First-principles data

HSE06 gives KNbO3 (Amm2) (at 2.5 GPa) a volume per atom of 12.7 Å³ per atom. In experiments on KNbO3 (Amm2) at ambient pressure, the volume is 12.94 Å³/atom (diffraction). HSE06 gives CsTcF6 (R-3m) (remark: doubtful: a missing or small moment may come from starting with too little spin, or none) a computed lowest direct bandgap of 2.381 eV. PET-MAD-S 1.6+D3(BJ) (machine-learned potential) predicts that LiBaTeF (P4/nmm) has a volume per atom of 24.2 Å³ per atom. WC+SOC gives PdCu2Te6 (P-31m) (+1.5% biaxial strain in the (0001) plane) a D(E) averaged from about 0.2 eV below to about 0.2 eV above E_F of 0.553 states/eV per atom. PET-OMat-S (machine-learned potential) gives Ag4NiIn3 (P2/m) a VRH shear modulus G of 15.94 GPa, a Young's modulus E in the Hill approximation of 44.57 GPa, a Poisson's ratio (Voigt–Reuss–Hill average) of 0.398, a longitudinal sound velocity v_l (polycrystalline) of 3.222 km s⁻¹, a speed of sound (shear waves, polycrystal) of 1.327 km s⁻¹ and a Debye characteristic temperature from elastic data of 167.2 K. PBEsol gives GaAl2BN4 (P2/m) a ΔH_f of -0.48 eV per atom. r²SCAN predicts that Ba2RhPdSn4 (Amm2) (+1.5% biaxial strain in the (100) plane) has an energy relative to the unstrained structure of 2.487 meV/atom and an average in-plane stress (tensile positive) of 1.015 GPa. SOGGA predicts that KLa2MnO5 (Immm) (spins up-up-down) has a D(E) averaged from about 0.4 eV below to about 0.4 eV above E_F of 0.231 states/eV per atom, a spin polarisation in the vicinity of the Fermi level of 12.82 %, a maximum site-projected spin moment of 3.578 μB and an energy relative to the ferromagnetically initialized state of 71.52 meV per Mn atom.